Task: estimate the PBEsol result for HfTi$_3$Nb$_4$ (No. 115).
Answer: bulk modulus 144 GPa

Q: What does r2SCAN give for Co$_2$OsSi$_4$ (No. 88)?
A: The bulk modulus is 203 GPa.

Task: estimate the r2SCAN+rVV10 result for 2H-LiNbSe$_2$.
Answer: bulk modulus 75 GPa

Q: What does r2SCAN give for CaV$_4$O$_{11}$ (No. 12)?
A: The bulk modulus is 33 GPa.

Q: What does r2SCAN give for SrZn$_2$O$_3$ (No. 44)?
A: The bulk modulus is 105 GPa.

Q: What does r2SCAN+rVV10 give for Ru$_2$TiSn (No. 194)?
A: The bulk modulus is 189 GPa.

Task: estimate the r2SCAN result for Sr$_2$CaAlO$_4$F (No. 69).
Answer: bulk modulus 106 GPa

Q: What does r2SCAN+rVV10 give for Fe$_2$Se$_3$S (No. 31)?
A: The bulk modulus is 136 GPa.

Q: What does r2SCAN+rVV10 give for Mg3BN3 (P63/mmc)?
A: The bulk modulus is 110 GPa.

Task: estimate the r2SCAN+rVV10 result for Cs$_2$NaPd$_3$IrTe$_6$ (No. 166).
Answer: bulk modulus 35 GPa

Q: What does r2SCAN+rVV10 give for W$_3$TeSe$_4$S (No. 8)?
A: The bulk modulus is 49 GPa.

Q: What does r2SCAN give for TiNiZn$_2$ (No. 225)?
A: The bulk modulus is 147 GPa.

Q: What does r2SCAN+rVV10 give for NbOI$_2$ (No. 5)?
A: The bulk modulus is 30 GPa.

Q: What does r2SCAN give for RaInO$_3$ (No. 221)?
A: The bulk modulus is 115 GPa.

Q: What does r2SCAN+rVV10 give for Ti$_3$Ni$_2$Sn$_3$ (No. 156)?
A: The bulk modulus is 119 GPa.

Q: What does r2SCAN+U give for KTiO2 (I-42d)?
A: The bulk modulus is 56 GPa.

Q: What does r2SCAN+rVV10 give for La5YO6Te3 (Imm2)?
A: The bulk modulus is 77 GPa.

Q: What does r2SCAN give for CaTa2O4 (Pbcm)?
A: The bulk modulus is 168 GPa.

Q: What does r2SCAN+U give for Ni$_2$F$_5$ (No. 15)?
A: The bulk modulus is 84 GPa.

Q: What does r2SCAN give for Ba$_3$Al$_2$Ge$_4$ (No. 157)?
A: The bulk modulus is 46 GPa.

Task: estimate the r2SCAN+rVV10 result for calcite-type MgCO$_3$.
Answer: bulk modulus 122 GPa
Experimentally, it has a bulk modulus of 107 GPa (calcite structure, powder, 300 K, high-pressure energy-dispersive XRD).

Task: estimate the r2SCAN result for Rb$_4$Ga$_4$Ge$_{19}$ (No. 218).
Answer: bulk modulus 57 GPa

Q: What does r2SCAN give for K$_2$GaAlSn$_4$ (No. 9)?
A: The bulk modulus is 38 GPa.

Q: What does r2SCAN give for Rh$_2$MnAl (No. 225)?
A: The bulk modulus is 198 GPa.

Q: What does r2SCAN give for Ni$_2$FeS$_3$ (No. 193)?
A: The bulk modulus is 103 GPa.

Task: estimate the r2SCAN result for NbTcB3 (Cmcm).
Answer: bulk modulus 308 GPa

Task: estimate the r2SCAN result for TlLaTeSe (No. 216).
Answer: bulk modulus 34 GPa

Q: What does r2SCAN give for Sc4As2Se3 (C2/m) (no spin)?
A: The bulk modulus is 68 GPa.

Task: estimate the r2SCAN result for Sr$_3$Zr$_2$Ti(BO$_3$)$_6$ (No. 2).
Answer: bulk modulus 112 GPa

Q: What does r2SCAN+U give for VWO$_4$ (No. 113)?
A: The bulk modulus is 234 GPa.

Task: estimate the r2SCAN result for Pb$_2$Lu$_2$O$_5$ (No. 115).
Answer: bulk modulus 42 GPa

Task: estimate the r2SCAN result for Pd$_5$CuHg$_3$ (No. 12).
Answer: bulk modulus 142 GPa